| compound | space group | case | theory | remark | result | experimental value |
|---|---|---|---|---|---|---|
| Ru₅Cu₂Al₇ | P4/mmm, No. 123 | (001) plane strained biaxially by +2.4%, remaining dimensions unchanged | PET-OMat-S (machine-learned potential) | - | elastic strain energy 17.70 meV per atom; mean in-plane stress σ∥ (positive = tensile) 8.314 GPa | - |
| ordered Ge₀.₅Sn₀.₅O₂ | P2₁, No. 4 | - | DFT (LDA) | - | computed energy band gap 2.20 eV | - |
| ZrO2 | P42/nmc | -1% biaxial strain in the (001) plane | rigid-ion Morse (force field) | doubtful | average volume per atom 10.8 Å^3/atom | unstrained ZrO2 (P42/nmc): volume = 11.13 Å³/atom (diffraction) |
| VWN2 | Imm2 | -2% biaxial strain in the (010) plane | PET-OMAD-S (machine-learned potential) | - | elastic strain energy 14.54 meV per atom; mean in-plane stress σ∥ (positive = tensile) -13.12 GPa | - |